Calculated properties

At the GGA-PBEsol level, Ni substituting for Hf in PbSrHfTiO6 (space group Pmm2) (1 in 4) shows a cell parameter a of 5.596 angstrom, a b-axis lattice constant of 5.639 angstrom, a unit cell dimension c of 4.006 angstrom, an average bond length at the dopant site (6 nearest neighbors) of 1.898 angstrom and a ΔV_atom/V_atom of -3.892 %.

At the GGA-PBE level, a boron substitutional on carbon (B_C) (site 1 of 2) in C3NZr4 (space group #166) (16.7% B) shows a cell parameter a of 3.320 angstrom, a unit cell dimension c of 32.76 angstrom, an average bond length at the dopant site (6 nearest neighbors) of 2.414 angstrom and a ΔV_atom/V_atom of 1.315 %.

According to PBE+D3(BJ), an arsenic substitutional on selenium (As_Se) (next to 3 Mo) in MoS2Se2W (space group #156) (1 in 8) has a cell parameter a of 3.224 angstrom, a unit cell dimension c of 12.27 angstrom, an average bond length at the dopant site (3 nearest neighbors) of 2.552 angstrom and a ΔV_atom/V_atom of -0.817 %.

At the GGA-PBEsol level, AlAsGaSb (space group #160) shows a cell parameter a of 4.191 angstrom and a unit cell dimension c of 20.51 angstrom.

At the GGA-PBE level, trirutile-type magnesium tantalate shows a cell parameter a of 4.774 angstrom, a unit cell dimension c of 9.254 angstrom, a density of 7.594 g/cc, a ⟨dNN⟩ of 2.005 angstrom and a smallest interatomic separation of 1.988 angstrom. In the lab, MgTa2O6 (P42/mnm) shows a = 4.714, c = 9.204 Å (300 K, powder X-ray diffraction).

According to GGA-PBE, a carbon substitutional on boron (C_B) in B2Co3Sc (space group #191) (25% C) has a cell parameter a of 4.885 angstrom, a unit cell dimension c of 2.933 angstrom, an average bond length at the dopant site (6 nearest neighbors) of 1.988 angstrom and a ΔV_atom/V_atom of -1.230 %.

At the GGA-PBEsol level, Sn2GeSi (space group R3m) shows a cell parameter a of 4.277 angstrom, a unit cell dimension c of 20.93 angstrom, a density of 5.080 g/cc, a ⟨dNN⟩ of 2.513 angstrom and a closest contact distance among atoms other than hydrogen of 2.405 angstrom.

At the GGA-PBE level, TaVN2 (space group Imm2) shows a cell parameter a of 2.874 angstrom, a b-axis lattice constant of 5.550 angstrom, a unit cell dimension c of 4.939 angstrom, a density of 10.95 g/cc, a ⟨dNN⟩ of 2.140 angstrom and a smallest interatomic separation of 2.140 angstrom.